Calculated properties

r2SCAN run on ordered In₀.₅Ga₀.₂₅Al₀.₂₅N [R3m, #160] finished: V/N = 13.2 Å3/atom
LDA run on LaGa₃Al [I4mm, #107] finished: E_form = -0.49 eV atom⁻¹
r2SCAN run on ordered Cd₀.₄Hg₀.₂Zn₀.₄Te [R3m, #160] finished: V/N = 32.6 Å3/atom
LDA run on CrSi2 [Fddd], +3% biaxial strain in the (001) plane (remark: doubtful: the gap is so narrow that the bands may be crossed or inverted) finished: calculated band-gap energy = 0.11 eV [measured: unstrained CrSi2 (P6222): band gap 0.3 eV (approximate)]
PBEsol run on Ba₃Cr₂S₆ [I4/mmm, #139] finished: calculated band-gap energy = 0.00 eV
r2SCAN run on chalcopyrite CuBSe₂, -1.5% biaxial strain in the (100) plane finished: V/N = 16.6 Å3/atom
mBEEF run on ScAl2CNO [R-3m], +3% uniaxial strain along [11-20], other dimensions held finished: calculated band-gap energy = 0.57 eV
vdW-DF3-opt2 run on kesterite Cu₂ZnGeTe₄ finished: frequency of the lowest Γ-point optical mode (negative values denote imaginary frequencies) = 49.41 cm-1
HSE06 run on monoclinic HfO₂, at 2 GPa finished: V/N = 11.2 Å3/atom [measured: HfO2 (P21/c) at ambient pressure: volume 11.53 Å³/atom (diffraction)]
PBEsol+U+SOC run on double perovskite Ba₂MnWO₆ (remark: not the ground state) finished: magnetic moment per atom = 0.50 μB per atom
PET-OMat-S (machine-learned potential) run on FePt₂Zn [P4/mmm, #123] finished: bulk modulus B0 = 181 GPa
r2SCAN+D3(BJ) run on Rb₂YScS₄ [P3̄m1, #164] (remark: without LO-TO splitting) finished: ω_max(Γ) = 347 cm-1
PET-OMat-S (machine-learned potential) run on Cu2HgSnSTe2Se [Cm] finished: bulk modulus B0 = 49 GPa
HSE06 run on YZrZn₂ [P4/mmm, #123] (remark: without LO-TO splitting) finished: ω_max(Γ) = 169 cm-1
PBEsol run on ordered Al₁.₅Ga₀.₅PBi [C2, #5] finished: E_form = -0.17 eV atom⁻¹
SevenNet-0 (machine-learned potential) run on Zr₂N₂Se [P6₃/mmc, #194], at 8 GPa finished: V/N = 14.9 Å3/atom